Task: estimate the r²SCAN+rVV10 result for MgAl14O18(NO3)2(OH)6 (space group R-3, no. 148).
Answer: volume 8.7 Å³/atom

Task: estimate the r²SCAN result for Zn5Ga12O2N14 (space group Pnnm, no. 58).
Answer: volume 11.8 Å³/atom

As measured, LuVO4 (I41/amd) has a volume of 12.80 Å³/atom (298 K, diffraction).
Q: What does r²SCAN give for zircon-type LuVO4 (space group I41/amd)?
A: The volume is 12.8 Å³/atom.

Task: estimate the r²SCAN result for V3CrCoB4 (space group Cm).
Answer: volume 8.9 Å³/atom

Task: estimate the r²SCAN result for Li18ZnNi3Mn4(CO3)8F18 (space group P-1, no. 2).
Answer: volume 8.9 Å³/atom

Q: What does r²SCAN+U give for Zr11VO24 (zirconium vanadium oxide) (space group P1, no. 1)?
A: The volume is 11.7 Å³/atom.

Q: What does r²SCAN+rVV10 give for K2OsF6 (space group P-3m1)?
A: The volume is 14.3 Å³/atom.

Task: estimate the r²SCAN+U result for Ni(ClO3)2 (space group P21, no. 4).
Answer: volume 13.7 Å³/atom

Task: estimate the r²SCAN+rVV10 result for Ga5P3Se3 (space group Pmm2, no. 25).
Answer: volume 22.1 Å³/atom

Q: What does r²SCAN give for Fe3CoSi4 (iron cobalt silicide) (space group P31, no. 144)?
A: The volume is 10.8 Å³/atom.

Experiment gives ZrO2 (P21/c) a volume of 11.88 Å³/atom (diffraction).
Q: What does GGA-PBEsol give for rutile-type ZrO2?
A: The volume is 12.7 Å³/atom.

Task: estimate the r²SCAN result for Ba2BiAlO6 (barium bismuth aluminum oxide) (space group R-3m, no. 166).
Answer: volume 14.2 Å³/atom

Task: estimate the r²SCAN+rVV10 result for ZnB2Se4 (space group I-42m, no. 121).
Answer: volume 18.4 Å³/atom

Task: estimate the r²SCAN+rVV10 result for Sc2O (scandium oxide) (space group Pn-3m, no. 224).
Answer: volume 18.4 Å³/atom

In the lab, MoTe2 (P63/mmc) shows a volume of 24.96 Å³/atom (diffraction).
Task: estimate the rev-vdW-DF2 result for alpha-MoTe2.
Answer: volume 25.4 Å³/atom

Q: What does r²SCAN+rVV10 give for XeF2 (space group I4/mmm, no. 139)?
A: The volume is 20.1 Å³/atom.